DFT results

Calculations on titanite-type CaSi2O5 (C2/c, No. 15) with PBEsol yield an a-axis lattice constant of 6.357 Å, a b-axis lattice constant of 8.392 Å, a lattice constant c of 6.575 Å and an interaxial angle β of 113.44 °. In the lab, CaSi2O5 (C2/c) shows a = 6.342 Å (single crystal, single-crystal X-ray diffraction at room pressure, on the paper's own axes).
With r²SCAN+D3, we obtain for A15 niobium-germanium an a-axis lattice constant of 5.119 Å. Experimentally, Nb3Ge (Pm-3n) has a = 5.142 Å (A15, CVD, unirradiated, order parameter 0.86).
With r²SCAN+D3, we obtain for bertrandite Be4Si2O7(OH)2 an a-axis lattice constant of 8.657 Å, a b-axis lattice constant of 15.095 Å and a lattice constant c of 4.544 Å. Measurements on it find a = 8.713, b = 15.268, c = 4.568 Å (diffraction, on the paper's own axes).
Calculations on BaTe4O9 (C2/c, No. 15) with HSE06+D3 yield an a-axis lattice constant of 19.275 Å, a b-axis lattice constant of 4.451 Å, a lattice constant c of 22.985 Å and an interaxial angle β of 113.10 °.